{"compound": "Ru5Mg2B4(110) surface", "space_group": "Pbam", "method": "r²SCAN", "work function [eV]": 4.63}
{"compound": "Er4GeTe3", "space_group": "Cmmm", "method": "r²SCAN+rVV10", "remark": "4f moments left out", "magnetic moment [Bohr magnetons per atom]": 0.00}
{"compound": "GdV3O9", "space_group": "C2/c", "system": "(10-1) surface", "method": "r²SCAN+rVV10", "remark": "a learned potential puts a cut that couldn't be used 0.07 J/m² lower", "electron affinity (semilocal DFT) [eV]": 5.93, "E_vac − E_VBM (semilocal DFT) [eV]": 8.95}
{"compound": "Cu8BiAg16P7S32", "space_group": "I-4", "method": "r²SCANh", "theoretical electronic band gap E_g with SOC included [eV]": 1.11, "density ρ [g/cc]": 4.69, "ΔE vs. competing phases [meV/atom]": 27}
{"compound": "rhombohedral C60 polymer (C)", "space_group": "R-3m", "experiment": "C (diamond, Fd-3m): bulk modulus 440 GPa", "method": "r²SCAN+rVV10", "compression modulus [GPa]": 56}
{"compound": "Sc17Cu18LaO36", "space_group": "P-3m1", "method": "r²SCANh", "formation energy from the elements [eV/atom]": -2.62}
{"compound": "alpha-GeSe", "space_group": "Pnma", "experiment": "volume 22.91 Å³/atom (diffraction)", "method": "HSE06+D3", "volume [Å³/atom]": 23.2}
{"compound": "Ti2CSb(10-13) surface", "space_group": "P63/mmc", "method": "r²SCAN", "E_surf [J/m²]": 1.38}
{"compound": "TcGa20Sc11O48", "space_group": "F222", "method": "r²SCAN0", "formation energy from the elements [eV/atom]": -2.69}
{"compound": "Ca16Cr15VO48", "space_group": "P-1", "method": "r²SCAN+U", "remark": "the magnetic order is undecided", "largest atom-resolved magnetic moment [μ_B]": 2.19, "μ_0M_s [T]": 0.04}
{"compound": "CuAg2AsS4", "space_group": "I-4", "method": "r²SCAN", "hydrogenic donor ionization energy E_D [meV]": 11.8, "a_B* of a hydrogen-like donor [Å]": 48.9, "static relative permittivity ε_r screening a point charge": 12.5}
{"compound": "Nb12InSn3", "space_group": "Pmmm", "method": "GGA-PBEsol", "magnetic moment [Bohr magnetons per atom]": 0.00}
{"compound": "PtNi4La", "space_group": "F-43m", "method": "r²SCAN", "volume [Å³/atom]": 14.5}
{"compound": "In31MnTe16S32", "space_group": "Cm", "method": "HSE", "theoretical E_g [eV]": 0.68}
{"compound": "V3CaO8", "space_group": "P21/m", "method": "r²SCAN+U", "formation energy from the elements [eV/atom]": -2.61}
{"compound": "Ba2AgTe4", "space_group": "P-4m2", "method": "r²SCAN", "volume [Å³/atom]": 34.8}
{"compound": "Au2Sr5O8", "space_group": "I4/mmm", "method": "r²SCAN", "formation energy from the elements [eV/atom]": -2.20}
{"compound": "SnInRh3Se2", "space_group": "R-3m", "method": "HSE", "theoretical lowest direct bandgap [eV]": 0.54, "theoretical electronic band gap E_g with SOC included [eV]": 0.18}
{"compound": "CaSeO3", "space_group": "P21/c", "method": "HSE", "theoretical E_g [eV]": 5.82}
{"compound": "Ni27TiSi26(110) surface", "space_group": "Pm-3m", "system": "no spin", "method": "r²SCAN", "E_surf [J/m²]": 0.60}
{"compound": "SmRhH3", "space_group": "Cmcm", "method": "r²SCAN", "remark": "4f moments left out", "magnetic moment [Bohr magnetons per atom]": 0.00}
{"compound": "CoP", "space_group": "Pnma", "system": "(001) surface", "method": "r²SCAN", "work function [eV]": 5.12}
{"compound": "Bi2GeO5", "space_group": "Cmc21", "method": "r²SCAN", "density ρ [g/cc]": 8.09, "ΔE vs. competing phases [meV/atom]": 9, "cohesive energy [eV/atom]": 4.36}
{"compound": "Al12TiMg16", "space_group": "I-43m", "system": "interstitial H (H(i))", "method": "r²SCAN", "interstitial hydrogen binding energy [eV]": -0.22, "relaxation volume of one H interstitial [Å3]": 4.3, "change in the cell's net magnetic moment due to a single hydrogen interstitial [μ_B]": 0.02}